As measured, bulk ScPO4 (I41/amd) has a band gap of 7.2 eV. GGA-PBE predicts that the (110) surface plane of pretulite (ScPO4) (film thickness 9.4 Å) has a calculated VBM–CBM gap of 4.10 eV.
HSE06@PBE predicts that a film with its surfaces parallel to the (10-10) planes of GaAs (thickness of about 10 Å, with substitution of the outermost As by P) has a calculated VBM–CBM gap of 1.95 eV.
HSE06@PBE predicts that an atomically thin sheet of SnGeS2 in P21/m (number of layers: 2) has a calculated VBM–CBM gap of 1.21 eV.
optB88-vdW predicts that Y6Sc4InGaN12 in C2/m has a calculated VBM–CBM gap of 0.49 eV.
When HfSiO4 (amorphous) is measured, the band gap is 6.0 eV. HSE06@PBE gives HfSiO4 in F-43m a calculated VBM–CBM gap of 6.36 eV.
When HfTiO4 (orthorhombic, Pbcn) is measured, the optical gap is 3.42 eV (film, as deposited, indirect allowed transition, XPS Hf:Ti 0.48:0.52, optical absorption). HSE predicts that HfTiO4(010) in P21212 (film thickness 7.6 Å) has a calculated VBM–CBM gap of 4.16 eV.
Experiment gives K (Im-3m) a band gap of 0 eV (a metal, no gap). AM05 predicts that hexagonal close-packed K has a calculated VBM–CBM gap of 0.00 eV.
In the lab, Al0.40Ga0.60As (alloy, F-43m) shows a band gap of 1.92 eV (film, 296 K, band-edge photoluminescence peak energy, composition by AES). GGA-PBE gives Ga3Al2As5(11-20) in R3m (film thickness 4.1 Å) a calculated VBM–CBM gap of 1.74 eV.
In the lab, bulk Ga0.5In0.5As (alloy, F-43m) shows a band gap of 0.75 eV. PBE+D3(BJ) predicts that InGaAs2(11-20) in P3m1 (film thickness 8.4 Å) has a calculated VBM–CBM gap of 1.15 eV.
HSE predicts that TiCrTa2O8 in Imm2 has a calculated VBM–CBM gap of 1.69 eV.
In experiments on bulk CuAlS2 (I-42d), the band gap is 3.35 eV. GGA-PBE gives chalcopyrite CuAlS2(110) (film thickness 7.5 Å) a calculated VBM–CBM gap of 1.79 eV.
PBE+U+D3(BJ) predicts that Cu3In2AlO6(100) in C2/m (film thickness 21.1 Å) has a calculated VBM–CBM gap of 0.15 eV.
HSE06@PBE predicts that scheelite-type CaSeO4(001) (film thickness 11.6 Å) has a calculated VBM–CBM gap of 5.50 eV.
Experiment gives ScN (Fm-3m) a band gap of 1.2 eV (rock salt, ARPES). HSE gives rock-salt ScN in Fm-3m a calculated VBM–CBM gap of 0.93 eV.
r²SCAN predicts that BaSi(100) in Cmcm (film thickness 7.4 Å) has a calculated VBM–CBM gap of 0.00 eV.
AM05 gives MoCoNiCu(100) in I-4m2 (film thickness 3.6 Å) a calculated VBM–CBM gap of 0.00 eV.
HSE06@PBE gives an atomically thin sheet of InGaSSe in P63mc (thickness 1 layer) a calculated VBM–CBM gap of 2.68 eV.
Experimentally, bulk LiBr (rock salt, Fm-3m) has a band gap of 7.6 eV (mostly low-temperature values). SCAN gives the (001) surface of rock-salt LiBr in Fm-3m (10.8 Å film) a calculated VBM–CBM gap of 5.82 eV.
Measurements on LiO (P63/mmc) find an optical gap of 3.0 eV (powder, 295 K, UV/Vis diffuse reflectance). HSE06@PBE predicts that hexagonal LiO in P63/mmc has a calculated VBM–CBM gap of 4.22 eV.
Experimentally, Cd0.5Zn0.5S0.5Se0.5 (wurtzite, P63mc) has a band gap of 2.43 eV (film, 300 K, optical transmission). GLLB-SC gives the (11-20) surface of CdZnSSe in P3m1 (6.2 Å film) a calculated VBM–CBM gap of 3.66 eV.
rev-vdW-DF2 predicts that SnPtSe4 in P21/m has a calculated VBM–CBM gap of 0.17 eV.
SCAN predicts that NaLiTa2O6 in R3 has a calculated VBM–CBM gap of 3.76 eV.
GGA-PBE predicts that a film with its surfaces parallel to the (110) planes of SrAg2 (thickness of about 8 Å, with substitution of the outermost Ag by Li) has a calculated VBM–CBM gap of 0.00 eV.
PW91 gives ZrHfN2 in P4/mmm a calculated VBM–CBM gap of 0.00 eV.
GGA-PBEsol gives a film with its surfaces parallel to the (110) planes of PbSnTe2 (approximately 10 Å thick, {100} in cubic notation) a calculated VBM–CBM gap of 0.24 eV.
GGA-PBE predicts that Zr3Ga2(100) in P4/mbm (film thickness 3.7 Å) has a calculated VBM–CBM gap of 0.00 eV.
GGA-PBE predicts that SnSi5Ge3C3 in Cm has a calculated VBM–CBM gap of 0.00 eV.
Measurements on SnSSe (alloy, P-3m1) find a band gap of 1.59 eV (nanostructure, diffuse reflectance). DFT-LDA gives an atomically thin sheet of SnSSe in P3m1 (number of layers: 2) a calculated VBM–CBM gap of 0.69 eV.
HSE predicts that the (11-20) surface of Zn3SSeTe in P3m1 (8.2 Å film) has a calculated VBM–CBM gap of 2.73 eV.
As measured, bulk Na4SnS4 (tetragonal, second modification) has a band gap of 3.25 eV. DFT-LDA predicts that Na4SnS4(001) in P-421c (film thickness 6.9 Å) has a calculated VBM–CBM gap of 2.00 eV.
As measured, bulk CuInS2 (chalcopyrite, I-42d) has a band gap of 1.53 eV (300 K). PBEsol+D3 predicts that chalcopyrite CuInS2(110) in I-42d (film thickness 5.9 Å) has a calculated VBM–CBM gap of 0.89 eV.
HSE06@PBE predicts that Sb2S2Te in Cm has a calculated VBM–CBM gap of 0.74 eV.